Calculated properties

Compound, Space group, System, lab value, Theory, Remark, Result
Cu2ZnTiS2Se2, "Ama2, No. 40", -, -, PET-OMat-S (machine-learned potential), -, G_Hill 17.23 GPa; E_VRH 47.33 GPa; max. Γ phonon freq. (computed cell) 397.9 cm^-1; configurational energy (Fmm2 ordering taken as zero) 60.95 meV per atom; Poisson's ratio (Voigt–Reuss–Hill average) 0.374; longitudinal sound velocity v_l (polycrystalline) 4.309 km/s
KScIn2Br6, "R3, No. 146", -, -, HSE06, -, theoretical energy band gap 3.28 eV
cubic SrSnO3, "Pm-3m, No. 221", -, SrSnO3 (Pnma): volume 13.13 Å³/atom (diffraction), PBEsol, -, atomic volume 13.4 Å3/atom
Fe7Ni2, P-3m1, -, -, MEAM (force field), -, atomic volume 11.7 Å3/atom
Sr3Cu2Zn2Sb4, P-3m1, -, -, HSE06, doubtful: it includes the strain energy of another functional's geometry, formation energy -0.73 eV atom⁻¹
V2CrRh5, "Cm, No. 8", -, -, PBEsol, -, magnetization M 0.00 μB/atom
CN6O, Pnma, at 1 GPa, -, r²SCANh, -, E_onset (α = 10 μm⁻¹) 4.695 eV; reflectance at 589 nm 10.36 %; n at 589 nm 1.949; imaginary part of the refractive index at 589 nm 0.000; n at 193 nm 1.477; imaginary part of the refractive index at 193 nm 0.210
Mg3Lu4Ga, "P4/mmm, No. 123", -, -, r2SCAN, -, unit-cell parameter a 3.645 Å; c-axis lattice parameter 14.65 Å; density ρ 7.188 g/cc; average nearest-neighbour interatomic distance 3.139 Å
HfScLiCuSn4, "Pmm2, No. 25", -, -, r2SCAN, -, reflectance at 589 nm 51.42 %; n at 589 nm 3.002; imaginary part of the refractive index at 589 nm 2.950; n at 193 nm 1.014; imaginary part of the refractive index at 193 nm 2.443
L21 MnCo2Al, -, -, -, PBEsol+DMFT, -, largest screened d-shell local moment in the paramagnetic phase 3.235 Bohr magnetons; maximum instantaneous local moment of a d shell 3.459 Bohr magnetons
Ta3Fe5, "Cmmm, No. 65", -, -, PET-OMat-S (machine-learned potential), -, atomic volume 13.4 Å3/atom
Rb2ZnHgF6, Fm-3m, -, -, G0W0+BSE, -, n(589 nm) with excitonic effects 1.563
W3S2Se2Te2, "P3m1, No. 156", "(0001) biaxial strain, ε = -1%", -, rev-vdW-DF2, -, atomic volume 21.5 Å3/atom
CO2-I, -, -, "Young's modulus 13.12 GPa (solid, 80 K), Poisson's ratio 0.26 (80 K)", LDA, -, G_Hill 7.28 GPa; E_VRH 19.39 GPa; relative energy vs. the Cmce polymorph -9.94 meV per atom; Poisson's ratio (Voigt–Reuss–Hill average) 0.332
Zr6CN4O, C2, +3% biaxial strain in the (001) plane, -, r2SCAN, -, average DOS within approximately ±0.4 eV of the Fermi level 0.301 states/eV per atom; energy difference ΔE with respect to the unstrained lattice 29.89 meV per atom; mean in-plane stress σ_∥ (positive = tensile) 12.51 GPa
BaYSe2F, "P4/mmm, No. 123", -, -, r2SCAN, -, c13 17.49 GPa; c33 155.2 GPa; c44 20.54 GPa; Poisson's ratio (Voigt–Reuss–Hill average) 0.263; longitudinal sound velocity v_l (polycrystalline) 4.613 km/s; polycrystalline transverse sound velocity 2.618 km/s
ordered SnWS1.5Se2.5, "P3m1, No. 156", -, -, r²SCAN+rVV10, -, atomic volume 22.4 Å3/atom
LiScRhSb, "F-43m, No. 216", -, -, r2SCAN, -, c44 83.38 GPa; Poisson's ratio (Voigt–Reuss–Hill average) 0.279; longitudinal sound velocity v_l (polycrystalline) 5.314 km/s; polycrystalline transverse sound velocity 2.943 km/s; elastic-constant Debye temperature T_D 383.9 K
Y3PdNiCuSi3, P-6, +2.4% biaxial strain in the (0001) plane, -, HSE06, -, theoretical energy band gap 0.00 eV
BiSb3S3Te3, "Imm2, No. 44", -, -, revTPSS, -, theoretical energy band gap 0.00 eV
Ti4O5, "I4/m, No. 87", [001] axis strained uniaxially by +2%, -, PBEsol, -, average DOS within approximately ±0.2 eV of the Fermi level 0.406 states/eV per atom; energy difference ΔE with respect to the unstrained lattice 5.446 meV per atom; uniaxial stress (tension positive) 8.699 GPa
K2CdSiS4, "I-42m, No. 121", -, -, HSE06, -, theoretical energy band gap 2.55 eV
HgAlInS2Te2, "C2, No. 5", -, -, WC, doubtful, m_e* 0.14 m_0
ordered Ag2CdSi0.5Ge0.5S4, "Pm, No. 6", "(001) biaxial strain, ε = -1%", -, r2SCAN, -, atomic volume 22.4 Å3/atom
Sc2TaCo, Imm2, +1% biaxial strain in the (010) plane, -, PET-OMAD-S (machine-learned potential), -, energy difference ΔE with respect to the unstrained lattice 2.299 meV per atom; mean in-plane stress σ_∥ (positive = tensile) 2.077 GPa
WTa2S4Se2, "P-6m2, No. 187", -, -, r²SCAN+D3(BJ), -, atomic volume 20.3 Å3/atom
BaEr2PdO5, "Immm, No. 71", -, -, PET-OMat-S (machine-learned potential), -, atomic volume 14.7 Å3/atom
AgAlTe2, "I-42d, No. 122", "(100) biaxial strain, ε = -1.5%", unstrained AgAlTe2 (I-42d): band gap 2.3 eV, HSE06, -, "theoretical direct gap E_g,dir 2.113 eV; direction-averaged hole mass m_h (harmonic mean) 0.330 m_0; energy difference ΔE with respect to the unstrained lattice 2.397 meV per atom; mean in-plane stress σ_∥ (positive = tensile) -0.826 GPa"
ZrSnPt3Se10, "P3m1, No. 156", "biaxially strained by +1.6% in the (0001) plane, cell otherwise fixed", -, HSE06+D3(BJ), -, average DOS within approximately ±0.4 eV of the Fermi level 0.106 states/eV per atom; energy difference ΔE with respect to the unstrained lattice 7.298 meV per atom; mean in-plane stress σ_∥ (positive = tensile) 3.336 GPa
ordered Cs0.5Rb1.5S, "P-4m2, No. 115", -, -, SevenNet-0 (machine-learned potential), -, c44 3.19 GPa; Poisson's ratio (Voigt–Reuss–Hill average) 0.349; longitudinal sound velocity v_l (polycrystalline) 2.662 km/s; polycrystalline transverse sound velocity 1.283 km/s; elastic-constant Debye temperature T_D 123.6 K
ScCl3, -, 2D slab, -, HSEsol, -, "theoretical direct gap E_g,dir 5.419 eV"
RhCo, "Pm-3m, No. 221", -, -, PBEsol, -, formation energy 0.22 eV atom⁻¹